First-principles data

crystal  symmetry  case  theory  result  experiment
alpha-cristobalite AlPO4  -  compare: elements  BEEF-vdW  E_f (BEEF-vdW) -2.647 eV atom⁻¹; BEEF-vdW ensemble standard deviation of the formation energy 0.237 eV atom⁻¹  AlPO4 (P3221): formation enthalpy = -1734 kJ/mol (298.15 K, HF solution calorimetry of Juza et al.)
Li8Sb2O10  P-1  compare: mixture  BEEF-vdW  E_f (BEEF-vdW) -1.761 eV atom⁻¹; BEEF-vdW ensemble standard deviation of the formation energy 0.206 eV atom⁻¹; spread in the energy relative to the mixture of competing phases 12 meV atom⁻¹; ensemble probability of stability against decomposition into its competing phases 0.0 %  -
CoScH6  C2/m  compare: mixture  BEEF-vdW  E_f (BEEF-vdW) -0.110 eV atom⁻¹; BEEF-vdW ensemble standard deviation of the formation energy 0.104 eV atom⁻¹; spread in the energy relative to the mixture of competing phases 53 meV atom⁻¹; ensemble probability of stability against decomposition into its competing phases 1 %  -
kotulskite (PdTe)  P63/mmc  compare: mixture  BEEF-vdW  E_f (BEEF-vdW) -0.316 eV atom⁻¹; BEEF-vdW ensemble standard deviation of the formation energy 0.093 eV atom⁻¹; spread in the energy relative to the mixture of competing phases 31 meV atom⁻¹; ensemble probability of stability against decomposition into its competing phases 37 %  formation enthalpy = -39 kJ/mol (298 K)
Ni6BP2  P-62m  compare: mixture  BEEF-vdW  E_f (BEEF-vdW) -0.423 eV atom⁻¹; BEEF-vdW ensemble standard deviation of the formation energy 0.119 eV atom⁻¹; spread in the energy relative to the mixture of competing phases 46 meV atom⁻¹; ensemble probability of stability against decomposition into its competing phases 80 %  -
Tl2Ba  P63/mmc  compare: elements  BEEF-vdW  E_f (BEEF-vdW) -0.358 eV atom⁻¹; BEEF-vdW ensemble standard deviation of the formation energy 0.139 eV atom⁻¹  -
RuSr2H6  Fm-3m  compare: elements  BEEF-vdW  E_f (BEEF-vdW) -0.543 eV atom⁻¹; BEEF-vdW ensemble standard deviation of the formation energy 0.124 eV atom⁻¹  -
Rh4Co3Li  P4/mmm  compare: mixture  BEEF-vdW  E_f (BEEF-vdW) 0.025 eV atom⁻¹; BEEF-vdW ensemble standard deviation of the formation energy 0.065 eV atom⁻¹; spread in the energy relative to the mixture of competing phases 32 meV atom⁻¹; ensemble probability of stability against decomposition into its competing phases 0.0 %  -
Ti4ZrN5  R-3m  compare: mixture  BEEF-vdW  E_f (BEEF-vdW) -1.612 eV atom⁻¹; BEEF-vdW ensemble standard deviation of the formation energy 0.229 eV atom⁻¹; spread in the energy relative to the mixture of competing phases 6 meV atom⁻¹; ensemble probability of stability against decomposition into its competing phases 0.0 %  -